When tetragonal ordered Ta0.5Nb0.5CoAl2 in P-4m2 is calculated with r2SCAN, the volume is 14.5 Å³ per atom.

When Mg2Cr2O7 in C2/m (spins up-up-down) is calculated with PBEsol, the net moment is 0.06 μB per atom.

When monoclinic HfZrSeO5 in Pm (ε_[010] = -1%, uniaxial) is calculated with HSE06+D3, the longest distance from Hf to its first shell of neighbours is 2.196 Å and the mean transverse strain is 0.327 %.

We ran SevenNet-0 (machine-learned potential) on monoclinic Co3Ni2Cu in C2/m and found that its energy of formation is 0.06 eV per atom.

We ran PBEsol on trigonal ordered Rb0.5Na0.5PbP in P3m1 (remark: without LO-TO splitting) and found that its top optical phonon is 277 cm⁻¹.

We ran PET-OMAD-S (machine-learned potential) on rhombohedral VZrCN in R3m and found that its lowest optical phonon at the zone centre (negative if imaginary) is 176.4 cm⁻¹.

We ran WC on tetragonal PrRhNiPbSb in P4/nmm and found that its density of states within about 0.2 eV of the Fermi level is 3.590 states/eV per atom, its spin polarisation near the Fermi level is 82.13 % and its largest spin moment on one atom is 2.074 μB.

When orthorhombic C6H3I3 in P212121 (P = 4.5 GPa) is calculated with rev-vdW-DF2, the volume is 15.1 Å³ per atom. Measurements on C6H3I3 (P212121) at ambient pressure find a volume of 18.62 Å³/atom (161 K, diffraction).

We ran PBEsol on cubic perovskite BaNbO3 (-0.5% (111) biaxial strain) and found that its volume is 13.5 Å³ per atom. Measurements on unstrained BaNbO3 (Pm-3m) find a volume of 13.18 Å³/atom (diffraction).

We ran r2SCAN on trigonal Ti2CN in P-3m1 and found that its density of states within about 0.4 eV of the Fermi level is 0.302 states/eV per atom.

When tetragonal LiY2Cu2 in P4/mbm (P = 8 GPa) is calculated with AM05 (remark: doubtful), the density of states within about 0.2 eV of the Fermi level is 0.739 states/eV per atom.

When orthorhombic ordered Sr2InZn3Sn1.5Ge2.5 in Fmm2 (under biaxial strain of +1.5% in the (001) plane, other dimensions fixed) is calculated with HSE06, the density of states within about 0.4 eV of the Fermi level is 0.175 states/eV per atom, the energy relative to the unstrained cell is 4.188 meV/atom and the mean in-plane stress, positive in tension is 1.804 GPa.

We ran LDA on trigonal MgPd3Cu2 in P-3m1 (+1.5% (10-10) biaxial strain) and found that its density of states within about 0.2 eV of the Fermi level is 0.213 states/eV per atom, its energy relative to the unstrained cell is 4.286 meV/atom and its mean in-plane stress, positive in tension is 3.546 GPa.

When monoclinic Cr2Fe5Pd3 in P2/m is calculated with CHGNet 0.3.0 (machine-learned potential), the volume is 12.7 Å³ per atom.

When tetragonal ScCr2Si2 in I4/mmm is calculated with TASK (remark: not the ground state; doubtful), the spin polarisation near the Fermi level is 26.34 %.

We ran PBEsol on monoclinic SnPd2SbBi2 in Cm (remark: without LO-TO splitting) and found that its top optical phonon is 140 cm⁻¹.

When tetragonal CsSiN in P4/nmm is calculated with HSE06, the energy of formation is 0.16 eV per atom.

When trigonal W2MoSiC4 in P3m1 (P3m1-ordered, unlike-pair fraction 30%) is calculated with LDA, the density of states within about 0.4 eV of the Fermi level is 0.525 states/eV per atom.

We ran SevenNet-0 (machine-learned potential) on orthorhombic Y2TaCo2 in Immm (remark: without LO-TO splitting) and found that its top optical phonon is 185 cm⁻¹.

When H-type La2Si2O7 in P-1 (+1.6% uniaxial strain along [010]) is calculated with r2SCAN, the static permittivity is 14.4.

We ran PBEsol on tetragonal Hf5Sb4 in I4/m and found that its volume is 23.9 Å³ per atom.

When orthorhombic Mn7Ni in Pmmm (under biaxial strain of +4.5% in the (001) plane, other dimensions fixed) is calculated with PBEsol (remark: doubtful), the net moment is 0.26 μB per atom.

We ran PBEsol+DMFT on tetragonal ScRhGaAl4 in P4/mmm and found that its largest lasting moment of a d shell in the paramagnet is 0.027 μB, its largest instantaneous moment of a d shell is 1.083 μB and its mass enhancement of the quasiparticles is 1.009.

We ran PBEsol on trigonal Ti3VC2P2 in P-3m1 (ε_[0001] = +1.2%, uniaxial) and found that its volume is 11.9 Å³ per atom.